DFT results

Experimentally, unstrained Mg2Si (Fm-3m) has a volume of 21.34 Å³/atom (diffraction). With LDA, we obtain for dimagnesium silicide (Mg₂Si) in Fm3̄m (biaxially strained by +0.5% in the (110) plane) a volume of 20.6 A^3/atom.

Calculations on VTa3N4 in P-6m2 with r2SCAN yield a shear modulus (VRH average) of 254.6 GPa, a VRH Young's modulus of 615.1 GPa, a single-crystal elastic constant C11 of 664.8 GPa, a single-crystal elastic constant C12 of 197.4 GPa, a single-crystal elastic constant C13 of 143.3 GPa and a single-crystal elastic constant C33 of 872.8 GPa.